[DFT-PBEsol] ordered Ga0.5In0.5N [R-3m, rhombohedral], -2.4% equibiaxial strain in (0001): lattice constant a = 3.063 angstrom, lattice parameter c = 15.63 angstrom, D_calc = 8.340 g/cm3, mean nearest-neighbor separation = 2.160 angstrom, minimum first-shell distance around In = 2.275 angstrom, longest In–neighbour distance in the first coordination sphere = 2.275 angstrom
[DFT-PBEsol] Hg4TeSe3 [P-43m]: lattice constant a = 6.240 angstrom, D_calc = 7.973 g/cm3, mean nearest-neighbor separation = 2.690 angstrom
[DFT-PBEsol] O6SnSr2Ti [Pmm2, orthorhombic]: lattice constant a = 3.982 angstrom, unit-cell edge length b = 7.919 angstrom, lattice parameter c = 4.010 angstrom, D_calc = 5.750 g/cm3, mean nearest-neighbor separation = 2.090 angstrom
[DFT-PBE] Co3Hf3Ni [R-3, rhombohedral]: lattice constant a = 11.67 angstrom, lattice parameter c = 5.281 angstrom
[DFT-r2SCAN] La2Lu2N3F3 [Pm], +2% biaxial strain in the (001) plane: lattice constant a = 6.176 angstrom, unit-cell edge length b = 3.781 angstrom, lattice parameter c = 6.894 angstrom, D_calc = 7.502 g/cm3, mean nearest-neighbor separation = 2.315 angstrom, minimum first-shell distance around La = 2.329 angstrom
[DFT-PBEsol] O6Si2Sn [C222, orthorhombic], +1% axial strain in the [010] direction: lattice constant a = 5.212 angstrom, unit-cell edge length b = 9.630 angstrom, lattice parameter c = 5.837 angstrom, D_calc = 3.071 g/cm3, mean nearest-neighbor separation = 1.653 angstrom, minimum first-shell distance around O = 1.615 angstrom
[DFT-PBE] theta-Al2O3, +1.5% equibiaxial strain in (001): lattice constant a = 12.11 angstrom, unit-cell edge length b = 2.985 angstrom, lattice parameter c = 5.636 angstrom, D_calc = 3.429 g/cm3, mean nearest-neighbor separation = 1.809 angstrom, minimum first-shell distance around O = 1.772 angstrom; vs experimental value: Al2O3 (C2/m): a = 11.86, c = 5.63 Å (powder, X-ray diffraction, on the paper's own axes); unstrained Al2O3 (θ, C2/m): density 3600 kg/m³, or 3.6 g/cm³ (approximate value)
[DFT-PBE] PdNiGeSi [Pm], +3% biaxial strain in the (001) plane: lattice constant a = 5.831 angstrom, unit-cell edge length b = 3.451 angstrom, lattice parameter c = 5.883 angstrom, D_calc = 7.457 g/cm3, mean nearest-neighbor separation = 2.397 angstrom, minimum first-shell distance around Ge = 2.446 angstrom
[DFT (LDA)] Cd6S2SeTe3 [Cm, monoclinic], +1% equibiaxial strain in (001): lattice constant a = 16.24 angstrom, unit-cell edge length b = 4.385 angstrom, lattice parameter c = 10.19 angstrom, D_calc = 5.713 g/cm3, mean nearest-neighbor separation = 2.601 angstrom, minimum first-shell distance around S = 2.506 angstrom
[DFT-PBEsol] ordered Hf0.75Zr0.25O2 [Amm2, orthorhombic]: lattice constant a = 3.561 angstrom, unit-cell edge length b = 7.120 angstrom, lattice parameter c = 10.28 angstrom, D_calc = 9.611 g/cm3, mean nearest-neighbor separation = 2.061 angstrom
[DFT-PBE] rutile HfO2 [P42/mnm, tetragonal], +2% equibiaxial strain in (001): lattice constant a = 4.957 angstrom, lattice parameter c = 3.188 angstrom, D_calc = 8.926 g/cm3, mean nearest-neighbor separation = 2.099 angstrom, minimum first-shell distance around O = 2.099 angstrom, longest O–neighbour distance in the first coordination sphere = 2.139 angstrom; vs experimental value: unstrained HfO2 (phase not stated): density 10 g/cm³
[DFT-PBEsol] rock-salt SnTe [Fm-3m], +0.75% biaxial strain in the (0001) plane: lattice constant a = 6.305 angstrom, D_calc = 6.529 g/cm3, mean nearest-neighbor separation = 3.152 angstrom, minimum first-shell distance around Te = 3.152 angstrom, longest Te–neighbour distance in the first coordination sphere = 3.153 angstrom, ε_zz (z normal to the (0001) plane) = -0.768 %; vs experimental value: unstrained SnTe (Fm-3m): density 6.45 g/cm³ (298 K); unstrained SnTe (cubic, Fm-3m): a = 6.298 Å
[DFT-PBE] CHfNZr [P-6m2, hexagonal], -3% equibiaxial strain in (0001): lattice constant a = 3.126 angstrom, lattice parameter c = 11.18 angstrom, D_calc = 10.38 g/cm3, mean nearest-neighbor separation = 2.256 angstrom, minimum first-shell distance around C = 2.235 angstrom, longest C–neighbour distance in the first coordination sphere = 2.310 angstrom
[DFT-PBE] Al2B3Sb5 [I-4m2, tetragonal], +0.5% equibiaxial strain in (001): lattice constant a = 3.986 angstrom, lattice parameter c = 28.91 angstrom, D_calc = 5.027 g/cm3, mean nearest-neighbor separation = 2.415 angstrom, minimum first-shell distance around Al = 2.626 angstrom, longest Al–neighbour distance in the first coordination sphere = 2.627 angstrom
[PBE+D3(BJ)] NbSe2Te2W [P3m1, trigonal], -2% equibiaxial strain in (0001): lattice constant a = 3.381 angstrom, lattice parameter c = 13.20 angstrom, D_calc = 8.767 g/cm3, mean nearest-neighbor separation = 2.616 angstrom, minimum first-shell distance around Nb = 2.565 angstrom, longest Nb–neighbour distance in the first coordination sphere = 2.768 angstrom
[DFT-PBEsol] ordered Hf0.5Ti0.5Ge [Pmma, orthorhombic]: lattice constant a = 7.578 angstrom, unit-cell edge length b = 3.794 angstrom, lattice parameter c = 4.719 angstrom, D_calc = 9.098 g/cm3, mean nearest-neighbor separation = 2.683 angstrom, minimum first-shell distance around Hf = 2.683 angstrom